Simulation summary

[HSE06@PBE] LiBO2 (I-42d): calculated minimum direct band gap = 9.243 eV [experimental value: LiBO2 (P21/c): optical gap = 7.56 eV (vacuum-UV transmission cutoff)]